formula	space group	measured	functional	formation energy [eV per atom]
GaAl₂(PO₄)₃	#5	-	r2SCAN	-2.7
Sr2Cu2CoO2S2	I4/mmm	-	HSEsol	-1.6
V₂GaSn₂	#64	-	r2SCAN	-0.1
HfV₂B₂	#139	-	r2SCAN	-0.7
Ca₂V₂O₇	#2	formation enthalpy = -3083 kJ/mol (298 K, Kubaschewski's thermochemical tables)	HSE06	-2.9
CdAsP	#33	-	r2SCAN+rVV10	-0.1
Cs₂VSe₃	#63	-	r2SCAN	-1.3
FeCo4Al3	R-3m	-	r2SCAN	-0.4
CsK₂Ag₃As₂	#166	-	r2SCAN	-0.5
Ti2Nb3B6	Cmmm	-	r2SCAN	-0.9
schiavinatoite (NbBO₄)	-	-	r2SCAN	-2.8
B2 TiCo	-	formation enthalpy = -82.6 kJ/mol (298 K, direct synthesis calorimetry)	r2SCAN	-0.4